When HfGeSi2O8 (Immm) is calculated with DFT-LDA, the mean atomic volume is 9.3 Å^3/atom.
When ZrNb2Mo3 (P4/mmm) is calculated with DFT (PBEsol), the (ρλ)_ab is 5.646 10⁻¹⁶ Ω m², the ρ0 × λ (∥ c) is 7.653 10⁻¹⁶ Ω m², the polycrystalline Poisson's ratio ν (Hill average) is 0.375, the isotropic aggregate VP is 5.430 km/s, the polycrystalline transverse sound velocity is 2.426 km/s and the Debye temperature derived from elastic moduli is 318.1 K.
We ran DFT (PBEsol) on perovskite AlTi₃C and found that its mean atomic volume is 14.2 Å^3/atom.
We ran DFT (PBEsol) on MnMo₂W (Imm2) and found that its mean atomic volume is 14.2 Å^3/atom.
We ran r2SCAN meta-GGA on Al₂BaSe₂Te₂ (Cccm) and found that its CBM effective mass is 0.44 mₑ.
We ran r2SCAN meta-GGA on CdIn2GeSb3As (Cm) and found that its shear modulus (VRH average) is 23.80 GPa, its Young's modulus (Voigt–Reuss–Hill average) is 61.22 GPa, its highest phonon frequency at q = 0 for the cell used in the calculation is 232.6 cm⁻¹, its ΔE_mix vs. I4̄2m CdIn₂GeAs₄ and I4̄2m CdIn₂GeSb₄ is 10.87 meV atom⁻¹, its polycrystalline Poisson's ratio ν (Hill average) is 0.286 and its isotropic aggregate VP is 3.767 km/s.
We ran r²SCAN-L on NiSc₂P (Amm2) and found that its N(E) within ~0.2 eV of EF is 0.636 states/eV per atom and its ⟨vF⟩ is 2.579 10⁵ m/s.
When CrNb₂Ti (P4/mmm) is calculated with HSE06 hybrid DFT (remark: doubtful: the cell is unstable against strain in DFT), the compression modulus is 169 GPa.
We ran HSE06 hybrid DFT on orthorhombic tin monoselenide (Pnma) and found that its calculated direct gap Eg,dir is 1.335 eV. In the lab, it shows a smallest direct gap of 1.05 eV (orthorhombic layered Pmcn, 300 K, polarised white-light reflection/transmission).
When LuTeCl (P4/nmm) is calculated with SevenNet-l3i5 (machine-learned potential), the heat of formation is -1.60 eV atom⁻¹.
We ran HSE06 hybrid DFT on Mg₄Sr₃Ba (Im3̄m) and found that its mean atomic volume is 38.6 Å^3/atom.
When SrMg2InSn (Fmm2) is calculated with DFT (PBEsol), the N(E) within ~0.4 eV of EF is 0.295 states/eV per atom.
We ran DFT (PBEsol) on AuTa (Cmme) (P = 5 GPa) (remark: without LO-TO splitting) and found that its ω_max(Γ) is 194 cm⁻¹.
We ran PET-MAD-S 1.6 (machine-learned potential) on GaIn₅P₆ (P31m) and found that its heat of formation is -0.39 eV atom⁻¹.
When GaAl2N2P (P3m1) (-0.75% uniaxial strain along [11-20]) is calculated with r2SCAN meta-GGA (remark: doubtful), the λe-ph is 0.180 and the mean free path le of conduction electrons at 300 K is 48.90 nm.
When niobium monohydride (Cccm) is calculated with PET-OMAD-S (machine-learned potential) (remark: without LO-TO splitting), the ω_max(Γ) is 1575 cm⁻¹.
When MoHfC (P31m) is calculated with MS1, the N(E) within ~0.2 eV of EF is 0.555 states/eV per atom.
When Ga₅AgTe₈ (P4̄2m) is calculated with PBEsol+D3(BJ) (remark: doubtful: it includes the strain energy of another functional's geometry), the heat of formation is -0.18 eV atom⁻¹.
When RuNb₂ (I4/mmm) is calculated with r2SCAN meta-GGA, the heat of formation is -0.23 eV atom⁻¹.
When Na4H4TeS3 (Cm) is calculated with MS1 (remark: doubtful: it includes the strain energy of another functional's geometry), the heat of formation is -0.53 eV atom⁻¹.
We ran PET-OMAD-S (machine-learned potential) on C15b SnCu₄Mg (remark: without LO-TO splitting) and found that its ω_max(Γ) is 308 cm⁻¹.
We ran HSE06 hybrid DFT on Al₄Pt₂Ru (R3̄m) and found that its N(E) within ~0.2 eV of EF is 0.208 states/eV per atom, its shear modulus (VRH average) is 95.56 GPa, its Young's modulus (Voigt–Reuss–Hill average) is 243.7 GPa, its second-order elastic constant C11 is 318.4 GPa, its second-order elastic constant C12 is 116.8 GPa and its second-order elastic constant C13 is 111.0 GPa.
When MoWSe₄ (Cm) is calculated with GLLB-SC, the calculated band gap Eg is 1.56 eV. Experimentally, Mo0.5W0.5Se2 (monolayer, P63/mmc) has an optical gap of 1.57 eV (monolayer, 300 K, photoluminescence).
When barium cyanamide (C2/m) is calculated with DD-RSH-CAM, the calculated band gap Eg is 5.39 eV.